Calculated properties

LDA gives intermetallic PtPdAgAl (space group P4mm, #99) a density of states within about 0.2 eV of the Fermi level of 0.251 states/eV per atom and a mean Fermi velocity of 9.901 10⁵ m/s.
r2SCAN+SOC gives Ti2PtAl3 (space group P3m1) a density of states within about 0.2 eV of the Fermi level of 0.546 states/eV per atom.
PET-MAD-S 1.6 (machine-learned potential) gives BaPb₃S₄ (barium lead sulfide) (space group Cmmm, #65) a shear modulus (Hill average) of 26.91 GPa, a Young's modulus (Hill average) of 68.85 GPa, a Poisson's ratio (Hill average) of 0.279, a longitudinal speed of sound in a polycrystal of 3.678 km/s, a transverse speed of sound in a polycrystal of 2.035 km/s and an elastic Debye temperature of 221.4 K.
BEEF-vdW gives hcp In a volume of 29.0 Å³/atom. When In (I4/mmm) is measured, the volume is 26.14 Å³/atom (diffraction).
HSE06 gives intermetallic NbRuIrCo (space group Pmmm, #47) (at 4.5 GPa) (remark: without LO-TO splitting) a top optical phonon of 236 cm-1.
r²SCAN gives Cd₅SSe₄ (space group R3m, #160) (remark: doubtful) a lattice thermal conductivity along the c axis at 300 K of 6.811 W/(m K).
HISS gives intermetallic VAg (space group P4/nmm, #129) (on the lattice of TiAg) a theoretical band gap of 0.00 eV.
SevenNet-0 (machine-learned potential) predicts that Na₂AcLuSe₄ (sodium actinium lutetium selenide) (space group P2/m, #10) has a shear modulus (Hill average) of 18.79 GPa, a Young's modulus (Hill average) of 47.95 GPa, a Poisson's ratio (Hill average) of 0.276, a longitudinal speed of sound in a polycrystal of 3.285 km/s, a transverse speed of sound in a polycrystal of 1.827 km/s and an elastic Debye temperature of 199.1 K.